First-principles data

SevenNet-l3i5 (machine-learned potential) run on monoclinic Pb2ScTaS6 (space group C2/m, monoclinic) finished: Voigt–Reuss–Hill shear modulus = 21.35 GPa, polycrystalline Young's modulus (Hill) = 57.83 GPa, Voigt-Reuss-Hill Poisson ratio ν_VRH = 0.354, longitudinal wave velocity of the polycrystalline aggregate = 3.981 km/s, aggregate shear-wave velocity VS = 1.892 km/s, θD from the mean sound velocity = 222.2 K
SevenNet-0 (machine-learned potential) run on tetragonal LiKF2 (space group P4/mmm, tetragonal) finished: formation energy per atom = -2.6 eV per atom
PET-OMat-S (machine-learned potential) run on rutile NbO2 (space group P42/mnm) finished: mean atomic volume = 12 Å³/atom; vs lab value: NbO2 (I41/a): volume = 11.68 Å³/atom (diffraction)
PBE0 run on cubic RbSnBr3 (space group Pm-3m, cubic) finished: calculated direct band gap = 2.136 eV
PET-OMat-S (machine-learned potential) run on orthorhombic PtNi3Ge4 (space group Cmmm, orthorhombic), under 6 GPa pressure finished: mean atomic volume = 13 Å³/atom
DFT (PBEsol) run on orthorhombic Cd2HgCl6 (space group Immm, orthorhombic) (remark: doubtful) finished: directionally averaged hole effective mass (harmonic mean) = 1.173 m0
PBE+D3(BJ) run on AuO2 (space group P42/mnm) (remark: doubtful) finished: formation energy per atom = 0.2 eV per atom
DFT (PBEsol) run on orthorhombic Sr2ZrTiO6 (space group Pmm2, orthorhombic) finished: mean atomic volume = 13 Å³/atom
vdW-DF-cx run on SrFe2P4O14 (space group P-1), +1.5% biaxial strain in the (001) plane (remark: not the ground state) finished: magnetic moment = 0.5 μ_B/atom
RPBE run on trigonal Nb4CNS2 (space group P-3m1, trigonal) finished: calculated E_gap = 0.0 eV
r2SCAN meta-GGA run on cubic Laves phase MgCu2 finished: formation energy per atom = -0.1 eV per atom; vs lab value: formation enthalpy = -33.55 kJ/mol (calorimetry)
PW91 run on IrNi7Si8 (space group Cm) finished: density of states N(E) averaged over approximately EF ± 0.4 eV = 0.289 states/eV per atom
PET-OMAD-S (machine-learned potential) run on TiN (space group P63/mmc) finished: mean atomic volume = 10 Å³/atom; vs lab value: TiN (Fm-3m): volume = 9.49 Å³/atom (diffraction)
DFT (PBEsol) run on K (space group Im-3m) finished: mean atomic volume = 70 Å³/atom; vs lab value: volume = 72.23 Å³/atom (78 K, diffraction)
DFT (PBE) run on rhombohedral Li6TeO6 (space group R-3, rhombohedral), +2.4% (0001) biaxial strain finished: avg. in-plane stress (+ = tension) = 3.085 GPa
DFT (PBEsol) run on rhombohedral VAlO3 (space group R32, rhombohedral), under biaxial strain of +1.5% in the (0001) plane, other dimensions fixed finished: magnetic moment = 0.4 μ_B/atom